Simulation summary

Crystal	Symmetry	Theory	Remark	Result	observed
ilmenite-type GeMgO3	-	PBE	-	average high-frequency dielectric constant 3.644; n_avg (long-wavelength limit, mean over directions) 1.909; extraordinary minus ordinary refractive index -0.098	GeMgO3 (phase not stated): refractive index = 1.741 (at 589 nm, least principal value)
Al2As3Ga	No. 119	PBEsol	doubtful	average high-frequency dielectric constant 10.81; n_avg (long-wavelength limit, mean over directions) 3.289	-
scheelite-type O4PbW	-	PBEsol	-	average high-frequency dielectric constant 5.117; n_avg (long-wavelength limit, mean over directions) 2.262; extraordinary minus ordinary refractive index -0.074	electronic permittivity = 4.3 (single crystal, in the basal plane, 293 K, infrared reflectivity oscillator fit), refractive index = 2.2 (stolzite, at 589 nm, natural mineral), size of the birefringence = 0.08 (stolzite, at 589 nm)
wolframite InO4Ta	-	r2SCAN	-	average high-frequency dielectric constant 4.495; n_avg (long-wavelength limit, mean over directions) 2.120	-
BaCaO6Sn2	No. 225	PBEsol	doubtful	average high-frequency dielectric constant 4.523; n_avg (long-wavelength limit, mean over directions) 2.127	-
ordered AlP0.5As0.5	No. 160	LDA	-	average high-frequency dielectric constant 8.946; n_avg (long-wavelength limit, mean over directions) 2.991; extraordinary minus ordinary refractive index -0.002	-
AgCu6KO4	No. 166	PBEsol	doubtful	average high-frequency dielectric constant 7.005	-
tetragonal O3PbTi	No. 99	PBE	-	average high-frequency dielectric constant 6.151; n_avg (long-wavelength limit, mean over directions) 2.480	electronic permittivity = 6.25, refractive index = 2.75 (tetragonal, at 589 nm)
C2O8SiSn	No. 44	PBEsol	-	average high-frequency dielectric constant 3.153; n_avg (long-wavelength limit, mean over directions) 1.776	-
Li4BrCl3	Pm-3m	r2SCAN	-	average high-frequency dielectric constant 2.921; n_avg (long-wavelength limit, mean over directions) 1.709; extraordinary minus ordinary refractive index 0.000	-
CdS6Zn5	No. 157	PBE	-	average high-frequency dielectric constant 5.901; n_avg (long-wavelength limit, mean over directions) 2.429	-
AlBiLaO6Sc	No. 146	PBE	-	average high-frequency dielectric constant 5.185; n_avg (long-wavelength limit, mean over directions) 2.277; extraordinary minus ordinary refractive index -0.299	-
LiI	Fm-3m	PBE	-	average high-frequency dielectric constant 4.129; n_avg (long-wavelength limit, mean over directions) 2.032; extraordinary minus ordinary refractive index 0.000	electronic permittivity = 3.8 (tabulated), refractive index = 1.96 (298 K, Eu-activated)
SiGe5N8	I-4	PBE	-	average high-frequency dielectric constant 5.610; n_avg (long-wavelength limit, mean over directions) 2.369	-
AlGa2In2P5	No. 160	PBEsol	doubtful	average high-frequency dielectric constant 10.63; n_avg (long-wavelength limit, mean over directions) 3.260	-
GeS4Se4Sn3	No. 156	PBE+D3(BJ)	doubtful	average high-frequency dielectric constant 11.14; n_avg (long-wavelength limit, mean over directions) 3.338	-
NaMgVO4	Cmcm	PBE	-	average high-frequency dielectric constant 3.368; n_avg (long-wavelength limit, mean over directions) 1.835	-
Al4Sb3P	P-43m	PBEsol	doubtful	average high-frequency dielectric constant 11.41; n_avg (long-wavelength limit, mean over directions) 3.377	-
Al2O5Zr	No. 63	PBEsol	-	average high-frequency dielectric constant 3.706; n_avg (long-wavelength limit, mean over directions) 1.925	-
Ca3N4SrZn2	No. 38	PBEsol	doubtful	average high-frequency dielectric constant 6.500; n_avg (long-wavelength limit, mean over directions) 2.550	-
ordered Cs0.25Rb0.75H	No. 221	PBE	-	average high-frequency dielectric constant 2.933; n_avg (long-wavelength limit, mean over directions) 1.713; extraordinary minus ordinary refractive index 0.000	-
AsCdK4P	No. 160	PBEsol	doubtful	average high-frequency dielectric constant 5.177; n_avg (long-wavelength limit, mean over directions) 2.275	-
Ca2H6Os	No. 225	PBEsol	-	average high-frequency dielectric constant 4.755; n_avg (long-wavelength limit, mean over directions) 2.181; extraordinary minus ordinary refractive index 0.000	-
AlGaIn2O6	No. 146	PBE	-	average high-frequency dielectric constant 4.509; n_avg (long-wavelength limit, mean over directions) 2.123	-